Simulation summary

At the HSE level, InGa4Al2N7 (#160) shows a calculated E_g (direct) of 2.020 eV. According to M06-SX, Au3NbS3Se (R3m) has a calculated E_g (direct) of 2.336 eV and a m_h* (harmonic average over directions) of 0.477 m_0. According to TASK, ordered Mg0.25Cd0.25Hg0.5Te (#156) has a calculated E_g (direct) of 0.690 eV. At the HSE level, KBe4As2P (#12) shows a calculated E_g (direct) of 1.649 eV. According to HSE, baddeleyite titanium dioxide (ε_[010] = +2%, uniaxial) has a calculated E_g (direct) of 3.956 eV, a m_h* (harmonic average over directions) of 1.003 m_0, a strain-induced change in total energy of 3.488 meV per atom and an axial stress under uniaxial loading (tensile positive) of 6.123 GPa. Experiment gives unstrained TiO2 (anatase, I41/amd) a smallest direct gap of 3.98 eV (experiment quoted from earlier work) and a hole mass of 0.8 m_e. At the HSE06@PBE level, h-BN (P63/mmc) (-4.5% biaxial strain in the (0001) plane, other dimensions held) shows a calculated E_g (direct) of 5.289 eV. As measured, BN (hexagonal layered, P63/mmc) has a smallest direct gap of 6.36 eV (film, 300 K, photocurrent excitation spectroscopy). According to DD-RSH-CAM, BaTaSbO6 (P312) has a calculated E_g (direct) of 5.987 eV and a median of the optical transition energies of 12.48 eV. At the r²SCAN level, Ba3InO4F (#140) shows a calculated E_g (direct) of 3.818 eV. At the vdW-DF-cx level, Y4S3O4 (#38) shows a calculated E_g (direct) of 2.112 eV. According to GLLB-SC, a 2D slab of antimony telluride (Sb2Te3) has a calculated E_g (direct) of 1.316 eV. At the HSE12s level, ZrTiSSe3 (Pm) (+0.5% uniaxial strain along [001]) shows a calculated E_g (direct) of 0.829 eV. According to HSE, YGaH4F2 (I4/mmm) has a calculated E_g (direct) of 4.229 eV. At the HSE level, RbPbRhF6 (#216) (in the RbBaRhF6 lattice) shows a calculated E_g (direct) of 3.849 eV. According to GW (G₀W₀@r²SCAN), TiP2O6F2 (P-3m1) has a calculated E_g (direct) of 4.989 eV. At the PBEsol+D3(BJ) level, C9H9NO2 (#2) (+2.4% equibiaxial strain in (001)) shows a calculated E_g (direct) of 2.794 eV. According to TM, C22H12N2O2S (#2) has a calculated E_g (direct) of 1.016 eV. At the HSE level, ordered Sn0.5Ge0.5Se0.125S0.125Te0.75 (#2) (-1.2% equibiaxial strain in (001)) shows a calculated E_g (direct) of 0.298 eV. According to HSE06@PBE, magnesium cyanamide (MgCN2) (#122) has a calculated E_g (direct) of 5.650 eV. According to HSE, Cd6S5Se (#160) has a calculated E_g (direct) of 1.745 eV. At the vdW-DF-cx level, AgSeO2F (#11) shows a calculated E_g (direct) of 1.538 eV. At the r²SCANh level, C2I4O2Pt2 (#15) (-0.75% equibiaxial strain in (001)) shows a calculated E_g (direct) of 2.500 eV. At the HSE level, Bi2Si3O9 (P63/m) (at 4 GPa) shows a calculated E_g (direct) of 4.963 eV. At the HSE level, LiAl2IO6 (R3) shows a calculated E_g (direct) of 4.576 eV. At the HSE12s level, wurtzite indium antimonide (#186) (uniaxial strain ∥ [0001]: +2.4%, transverse dimensions constant) shows a calculated E_g (direct) of 0.199 eV. As measured, unstrained InSb (sphalerite, F-43m) has a band gap of 0.17 eV (300 K, direct).